Simulation summary

Formula	Symmetry	Method	Remark	Result	experimental value
zinc-blende GeSi	-	HSE06 hybrid DFT	-	calculated least direct gap 2.55 eV	-
Ga2SeSi	Pna2_1	HSE06 hybrid DFT	-	calculated least direct gap 1.54 eV; calculated band gap with spin-orbit coupling 1.45 eV	-
HgO6Pb2S	P-1	HSE06 hybrid DFT	-	calculated least direct gap 4.05 eV; calculated band gap with spin-orbit coupling 3.80 eV	-
Y2MoO5	Pnma	HSE06 hybrid DFT	-	calculated least direct gap 2.77 eV; calculated band gap with spin-orbit coupling 2.60 eV; density 6.55 g/cm³; energy above competing phases 102 meV/atom	-
zircon-type hafnium silicate	-	HSE06 hybrid DFT	-	calculated least direct gap 7.66 eV; calculated band gap with spin-orbit coupling 7.27 eV	HfSiO4 (amorphous): band gap = 6.0 eV
rubidium gallium selenide (RbGaSe2)	C2/c	HSE06 hybrid DFT	-	calculated least direct gap 3.46 eV	-
C2I9La5	P-1	HSE06 hybrid DFT	-	calculated least direct gap 2.06 eV	-
cesium neodymium zinc telluride (CsNdZnTe3)	Cmcm	HSE06 hybrid DFT	4f levels left out	calculated least direct gap 2.05 eV	-
magnesium molybdate (MgMoO4)	I4_1/a	HSE06 hybrid DFT	-	calculated least direct gap 3.96 eV; calculated band gap with spin-orbit coupling 3.91 eV; density 4.64 g/cm³; energy above competing phases 105 meV/atom	MgMoO4 (C2/m): band gap = 4.97 eV (single crystal, optical absorption edge)
Rb2Gd2Sb2Se9	C2/m	HSE06 hybrid DFT	-	calculated least direct gap 1.70 eV	-
AlI6Sb	P2_1/m	HSE06 hybrid DFT	-	calculated least direct gap 2.28 eV; calculated band gap with spin-orbit coupling 2.12 eV	-
ditellurium pentoxide (Te2O5)	P2_1	HSE06 hybrid DFT	-	calculated least direct gap 3.42 eV; calculated band gap with spin-orbit coupling 3.21 eV	-
SSb2Se2	R-3m	HSE06 hybrid DFT	-	calculated least direct gap 0.36 eV	SSb2Se2 (alloy, Pnma): band gap = 1.25 eV (nanostructure, optical absorption)
La2CSe	R-3m	HSE06 hybrid DFT	-	calculated least direct gap 0.34 eV; calculated band gap with spin-orbit coupling 0.26 eV; density 6.21 g/cm³; energy above competing phases 63 meV/atom	-
tetragonal calcium tungstate	-	HSE06 hybrid DFT	-	calculated least direct gap 5.71 eV	-
Sn4(CO3)I6·H2O	P21/m	HSE06 hybrid DFT	-	calculated least direct gap 2.81 eV	-
InLiO6Si2	C2/c	HSE06 hybrid DFT	-	calculated least direct gap 5.84 eV; calculated band gap with spin-orbit coupling 5.69 eV	-
potassium gallium vanadium oxide (K3GaV2O8)	P-3m1	HSE06 hybrid DFT	-	calculated least direct gap 4.98 eV; calculated band gap with spin-orbit coupling 4.98 eV	-
PbS3	P21/m	HSE06 hybrid DFT	-	calculated least direct gap 0.69 eV; calculated band gap with spin-orbit coupling 0.60 eV	-
La2Zn2O5	Pnma	HSE06 hybrid DFT	-	calculated least direct gap 3.40 eV; calculated band gap with spin-orbit coupling 3.40 eV	-
pyroxene-type BiGaO3	-	HSE06 hybrid DFT	-	calculated least direct gap 3.15 eV; calculated band gap with spin-orbit coupling 2.89 eV	-
BiO22Sr4V6Zr	P1	HSE06 hybrid DFT	-	calculated least direct gap 2.00 eV	-
lanthanum hafnate pyrochlore	-	HSE06 hybrid DFT	-	calculated least direct gap 5.95 eV; density 7.96 g/cm³; energy above competing phases -66 meV/atom	density = 7.84 g/cm³ (pyrochlore)
magnesium indium telluride (MgIn2Te4)	I-4	r2SCAN+rVV10	-	calculated least direct gap 1.70 eV	-